Simulation summary

Q: What does r2SCAN give for the (11-20) facet of Y2Ni2BiSb (R3m, #160) (9.1 Å film)?
A: The CBM depth below vacuum is 3.40 eV.

Q: What does PBEsol+D3(BJ) give for Cs3HF2 (Immm, #71)?
A: The hole eff. mass (directional harmonic avg.) is 1.692 m_0.

Q: What does PBEsol give for the (11-20) surface of Si2CGe (R3m) (10.0 Å film)?
A: The average nearest-neighbour interatomic distance is 2.020 Å, the film thickness t from the outermost nuclear positions is 10.22 Å and the separation of the closest pair of atoms is 1.833 Å.

Task: estimate the LDA result for the point defect Re_Mo in WMoS4 (P-6m2, #187) (1 in 4) (remark: doubtful: it includes the strain energy of another functional's geometry).
Answer: substitution energy 1.91 eV

Q: What does PBE give for Si8Ge7Sn (Cm, #8)?
A: The a-axis lattice constant is 6.931 Å, the b-axis lattice constant is 4.001 Å and the unit-cell edge length c is 26.24 Å.

Task: estimate the SevenNet-l3i5 (machine-learned potential) result for the neutral point defect Va_Si (site 3 of 3) in Ge7Si3 (Cm, #8) (30-atom cell, Si-rich).
Answer: formation energy E_f 1.86 eV

Q: What does PBEsol give for the point defect Ge_Si (next to 2 Si, 4 Ti and 2 Zr) in ZrTi3Si8 (Amm2, #38) (1 in 24)?
A: The mean density of states in a window of roughly ±0.4 eV centred on EF is 0.289 states/eV per atom.

Q: What does rev-vdW-DF2 give for a freestanding sheet of Sn3Ge5S3Se5 (Pm, #6) (1 layer) (remark: doubtful)?
A: The valence band maximum below the vacuum level is 4.87 eV.

Task: estimate the LDA result for the neutral point defect Va_Y in YIn3N4 (Pm-3m, #221) (32-atom cell, from the pure elements) (remark: doubtful: it includes the strain energy of another functional's geometry).
Answer: formation energy E_f 10.15 eV

Q: What does PBE give for the neutral point defect Ni_Pt in PtNi2 (P-3m1, #164) (27-atom cell, Pt-rich)?
A: The formation energy E_f is 0.02 eV.

Task: estimate the PBE result for BNbO4 (I41/amd).
Answer: volume 9.0 Å^3/atom
As measured, it has a volume of 8.81 Å³/atom (diffraction).

Task: estimate the PBEsol result for TaPbS2 (P63/mmc).
Answer: a-axis lattice constant 3.323 Å and unit-cell edge length c 17.77 Å
Experimentally, it has a = 3.32 Å (hexagonal).

Task: estimate the PBE result for the (110) facet of W6C5 (C2/m, #12) (4.4 Å film).
Answer: calculated energy band gap 0.00 eV

Q: What does HSE06@PBE give for the neutral point defect F_i in stishovite (SiO2) (P42/mnm, #136) (24-atom cell)?
A: The net magnetic moment of the simulation cell (spin only) is 1 μ_B and the largest on-site spin moment is 0.383 μ_B.

Task: estimate the MACE-MPA-0 (machine-learned potential) result for the (11-20) facet of AgAl (P-6m2, #187) (5.9 Å film).
Answer: surface energy 0.79 J/m2

Q: What does PBEsol give for a (110)-oriented slab of GaBi (about 11 Å thick, with Sb for the outermost Bi)?
A: The work function φ is 4.34 eV.

Task: estimate the PBE+D3(BJ) result for Sn3ZnO4 (Pmm2, #25).
Answer: conduction-band effective mass 0.48 m_0

Q: What does HSE06 give for a neutral Ba vacancy in Ba2ZnGe2O7 (P-421m) (24-atom cell)?
A: The calculated largest energy gap near the Fermi level is 3.983 eV, the calculated occupied-unoccupied gap is 0.390 eV, the net magnetic moment of the simulation cell (spin only) is 2 μ_B and the largest on-site spin moment is 0.276 μ_B.

Task: estimate the PBE result for a freestanding sheet of WS2.
Answer: CBM depth below vacuum 3.91 eV

Q: What does PBE+D3(BJ) give for the (10-10) facet of hexagonal diamond (C) (10.8 Å film, hydrogen-capped)?
A: The surface energy referenced to the bulk and molecular H2 is -0.465 J/m2.

Q: What does HSE06 give for the (100) surface of BaTe3 (P-421m) (4.0 Å film)?
A: The calculated lowest direct bandgap is 1.678 eV.

Task: estimate the r2SCAN+D3(BJ)-ATM result for the (001) facet of rock salt ScN (15.8 Å film).
Answer: valence band maximum below the vacuum level 3.68 eV

Task: estimate the MACE-MPA-0+D3(BJ) (machine-learned potential) result for WMoSe4 (Pmma, #51).
Answer: formation energy per atom -0.65 eV/atom

Task: estimate the PBE result for 1T-PdTe2.
Answer: mean density of states in a window of roughly ±0.4 eV centred on EF 0.434 states/eV per atom